Simulation summary

compound; symmetry; case; theory; remark; result; expt.
Rb2TeSeS4; P1; -; WC; doubtful; hole mass (harmonic mean over directions) 1.267 m_e; -
MgLaNO; Pca21; -; DFT-PBEsol; -; "calculated widest gap near the Fermi level 1.489 eV; calculated gap between filled and empty levels 1.489 eV"; -
orthorhombic BaSrCdAs2; Cmc2_1; (100) facet, 9.0 Å thin film; DFT-PBEsol; -; surface energy 0.86 J/m2; -
orthorhombic MgScGa; Pnma; -; BEEF-vdW; -; density of states within about 0.4 eV of the Fermi level 0.616 states/eV per atom; -
tetragonal BaAu2Ga2; P4/nmm; aluminum at the gallium position (Al_Ga) (4-fold site), 1 of 16 replaced; optB88-vdW; doubtful: it includes the strain energy of another functional's geometry; substitution energy -0.15 eV; -
sillimanite (Al2SiO5); -; arsenic at the silicon position (As_Si), 1 of 4 replaced; DFT-r2SCAN; -; "calculated widest gap near the Fermi level 2.205 eV; calculated gap between filled and empty levels 0.950 eV"; undoped Al2SiO5 (Pnma): band gap 9.1 eV (single crystal, XPS valence edge plus core-level electron energy loss onset)
In2Ga3P4As; Imm2; -; DFT-PBEsol; -; electron effective mass 0.07 m_e; -
tetragonal Ta4W; I4/m; (100) facet, 10.9 Å thin film; DFT-r2SCAN; -; surface energy 3.12 J/m2; -